First-principles data

[DFT (LDA)] barium palladium phosphide BaPdP [P63/mmc]: V/N = 23.0 Å³/atom
[DFT (LDA)] β-PbO [Pbcm], -1% biaxial strain in the (100) plane: theoretical minimum direct energy gap = 2.203 eV; vs lab value: unstrained PbO (P4/nmm): smallest direct gap 2.84 eV (300 K, optical absorption)
[MS1] potassium iridium sulfide KIrS2 [P-3m1]: V/N = 20.4 Å³/atom
[DFT (LDA)] VSiC2 [Pmn21], at the lattice parameters of WSiC2: N(E) within ~0.2 eV of EF = 0.772 states/eV per atom, largest local magnetic moment (spin contribution) = 0.000 μ_B
[hybrid DFT (HSE06)] rubidium potassium sodium chloride RbK2NaCl4 [P2/m]: CBM effective mass = 0.44 mₑ
[DFT (LDA)] vanadium tantalum germanide VTaGe4 [C2/m], under an applied pressure of 10 GPa: V/N = 14.2 Å³/atom
[DFT (PBEsol)] PdCuGa2 [Fm-3m]: minimum optical phonon frequency ω_min at the Γ point (imaginary modes negative) = 105.3 cm^-1
[MACE-MPA-0 (machine-learned potential)] Y2SbO2 [I4/mmm]: minimum optical phonon frequency ω_min at the Γ point (imaginary modes negative) = 58.39 cm^-1
[DFT (PBEsol)] cesium rubidium thallium chloride CsRb2TlCl4 [P2/m]: CBM effective mass = 0.66 mₑ
[DFT (r2SCAN)] Zn2MgSrHF7 [Amm2]: V/N = 12.8 Å³/atom
[DFT (LDA)] YLuB2 [P-1] (remark: doubtful: it includes the strain energy of another functional's geometry): ΔE_mix vs. Cmcm YB and Cmcm LuB = 5.621 meV per atom
[DFT (PBEsol)] ZrO2 [Pca21], +1% biaxial strain in the (010) plane, other dimensions held: elastic strain energy = 3.256 meV per atom, mean in-plane stress σ∥ (positive = tensile) = 4.516 GPa
[BLYP] ZrCuGe [P4/nmm] (remark: doubtful: it includes the strain energy of another functional's geometry): formation enthalpy = -0.43 eV per atom
[MACE-MPA-0 (machine-learned potential)] TiWN [P31m]: formation enthalpy = -0.83 eV per atom
[DD-r²SCANH] tin lead gold bromide SnPbAuBr7 [P1]: theoretical Eg = 2.16 eV
[SevenNet-l3i5 (machine-learned potential)] Fe2Pd3Au [P4/mmm]: formation enthalpy = -0.05 eV per atom
[rVV10] Nb2O2I3Br [P1] (remark: doubtful): orientationally averaged effective hole mass (harmonic average) = 3.546 mₑ
[rMS-RPBEl] potassium cadmium nitride K4CdN2 [R-3m] (remark: doubtful): orientationally averaged effective hole mass (harmonic average) = 4.173 mₑ
[HISS] SnZrS2Te2 [P3m1], uniaxial strain ε = +0.75% along [11-20]: N(E) within ~0.2 eV of EF = 0.145 states/eV per atom
[DFT (PBEsol)] zirconium iridium arsenide ZrIr2As2 [I4/mmm]: minimum optical phonon frequency ω_min at the Γ point (imaginary modes negative) = -33.76 cm^-1
[r²SCAN+rVV10] NbHf3C2N2 [Pmm2] (remark: doubtful: it includes the strain energy of another functional's geometry): formation enthalpy = -1.54 eV per atom
[DFT (PBEsol)] LaAuO3 [R-3c]: V/N = 13.6 Å³/atom; vs lab value: LaAuO3 (Pbcm): volume 15.02 Å³/atom (diffraction)
[hybrid DFT (HSE06)] cesium potassium silver antimonide CsKAgSb [P21/m]: minimum optical phonon frequency ω_min at the Γ point (imaginary modes negative) = 41.29 cm^-1
[HSEsol] WGe5C6 [C222], under an applied pressure of 12 GPa: V/N = 11.5 Å³/atom
[hybrid DFT (HSE06)] cesium rubidium sulfide CsRbS [P42/mmc]: theoretical Eg = 2.69 eV
[r²SCAN+D3(BJ)] In2Sb2Te3Se3 [Pm]: V/N = 29.5 Å³/atom
[DFT (PBEsol)] barium bismuth iodide Ba2BiI [R-3m]: θD^el = 136.3 K
[PET-OMAD-S (machine-learned potential)] K2I3Br [C2/m]: highest phonon frequency at q = 0 for the cell used in the calculation = 171.3 cm^-1
[r²SCAN+rVV10] MoOBr2I2 [C2/m] (remark: without LO-TO splitting): top zone-centre optical mode = 431 cm^-1
[hybrid DFT (HSE06)] SnHfSi2O8 [Cmm2] (remark: without LO-TO splitting): top zone-centre optical mode = 891 cm^-1
[r²SCAN+D3(BJ)] francium palladium selenide FrPdSe2 [Cmcm] (remark: doubtful: it relaxed to a cell whose proportions differ from the given one's by over 8%): formation enthalpy = -0.57 eV per atom
[DFT (PBEsol)] IrCo3Sb4Te4 [R3] (remark: doubtful: the gap is so narrow that the bands may be inverted): orientationally averaged effective hole mass (harmonic average) = 0.301 mₑ